Simulation summary

When γ-indium(II) selenide is calculated with r2SCAN+D3(BJ), the theoretical E$_{gap}$ is 0.8 eV. As measured, InSe (R3m) has a band gap of 1.25 eV (γ, single crystal, 298 K, PL peak energy, exfoliated multilayer flake about 20 nm thick, photoluminescence).
We ran LDA on Ag$_4$SSe in Amm2 and found that its theoretical E$_{gap}$ is 0.5 eV.
When La4Y2O9 in C2/m is calculated with r2SCAN, the theoretical E$_{gap}$ is 4.2 eV.
When tetragonal CsAuBr3 perovskite in I4/mmm is calculated with PBE0@PBE, the theoretical E$_{gap}$ is 1.7 eV. Experiment gives it a band gap of 1.6 eV.
We ran HSE06@PBE on a sheet of In5GaSe6 (+2.4% biaxial strain in its plane) and found that its theoretical E$_{gap}$ is 1.7 eV.
When HfSe2SnTe2 in C2 is calculated with GW (G₀W₀@PBE), the theoretical E$_{gap}$ is 1.3 eV.
When Zn$_2$Na$_2$CSe in P4mm (uniaxial [001] strain of +2.4%) is calculated with HSE06@PBE, the theoretical E$_{gap}$ is 1.2 eV.
When Al$_2$GaP$_3$ in Cc (+3.6% biaxial strain in (010), no Poisson relaxation) is calculated with HSE06@PBE, the theoretical E$_{gap}$ is 2.3 eV.
When cesium hexaiodohafnate in Fm$\bar{3}$m (+3% biaxial strain parallel to (110)) is calculated with PBE0@PBE, the theoretical E$_{gap}$ is 4.0 eV.
When ramsdellite manganese(IV) oxide in Pnma is calculated with PBE, the theoretical E$_{gap}$ is 1.0 eV. Measurements on MnO2 (β, P42/mnm) find a band gap of 0.26 eV.
When Zn$_3$MgO$_4$ in I$\bar{4}$2m is calculated with HSE06@PBE, the theoretical E$_{gap}$ is 3.1 eV. Experimentally, Mg0.25Zn0.75O (alloy, wurtzite, P63mc) has a band gap of 3.8 eV (film, 300 K, optical absorption).
When SnCuInAg in Pmn2$_1$ (under +3.6% shear between [100] and [010]) is calculated with PBEsol, the theoretical E$_{gap}$ is 0.0 eV.
We ran HSE06@PBE on CaZn3O4 in Amm2 and found that its theoretical E$_{gap}$ is 2.9 eV.
We ran PBEsol on K$_4$Sb$_3$Br$_3$ in Cm and found that its theoretical E$_{gap}$ is 0.0 eV.
When Sn$_2$Cu$_3$Au$_3$ in Amm2 (under +1.5% shear between [010] and [100]) is calculated with PBEsol, the theoretical E$_{gap}$ is 0.0 eV.
We ran r2SCAN on Sn$_2$Cu$_5$Ag in Pmm2 (-1.6% biaxial strain parallel to (001)) and found that its theoretical E$_{gap}$ is 0.0 eV.
When wurtzite mercury(II) selenide is calculated with rSCAN, the theoretical E$_{gap}$ is 0.0 eV. In the lab, HgSe (F-43m) shows a band gap of 0.0 eV (zero-gap material).
When trigonal GaVC2 in P3m1 ((0001) biaxial strain, ε = +1%) is calculated with PBE, the theoretical E$_{gap}$ is 0.0 eV.
When TiHfSi$_4$ in Amm2 (uniaxial [100] strain of +2%) is calculated with PBE, the theoretical E$_{gap}$ is 0.0 eV.
We ran HSEsol on PtZnF$_6$ in R$\bar{3}$ and found that its theoretical E$_{gap}$ is 4.1 eV.
When BaTi3O6 in R32 is calculated with PBEsol, the theoretical E$_{gap}$ is 0.0 eV.
We ran r2SCAN on 4H-carbon and found that its theoretical E$_{gap}$ is 4.8 eV. Experimentally, C (diamond, Fd-3m) has a band gap of 5.45 eV (298 K).
When AlInSc$_2$O$_6$ in R3 (at p = 6 GPa) is calculated with r2SCAN, the theoretical E$_{gap}$ is 4.8 eV.
We ran PBEsol on SnGeTeSe in Cm and found that its theoretical E$_{gap}$ is 0.2 eV.